With HSE06+D3(BJ), we obtain for ScIn3Se6 (space group R3m) a computed bandgap of 0.94 eV. Calculations on ordered RbIBr₀.₅Cl₀.₅ (space group Cm) (+3.38% shear strain between [001] and [010]) with HSE yield a computed bandgap of 2.96 eV. Calculations on Sc₄AsSb₂Bi (space group P2/m) with SCAN+rVV10 yield a computed bandgap of 0.00 eV. Experiment gives Gd2O2Se (P-3m1) a band gap of 3.6 eV (powder). With RS-DDH, we obtain for Gd₂O₂Se (space group P3̄m1) a computed bandgap of 3.22 eV. With r²SCAN+D4, we obtain for AgAl₂S₃I (space group Cm) a computed bandgap of 2.39 eV. With M06-SX, we obtain for Mg₂PdO₄ (space group Cmmm) a computed bandgap of 4.12 eV. With HSE06+D3(BJ), we obtain for AlTe (space group R3m) a computed bandgap of 1.49 eV. Calculations on CaC₄S₄ (space group I4₁/amd) with RS-DDH yield a computed bandgap of 2.83 eV.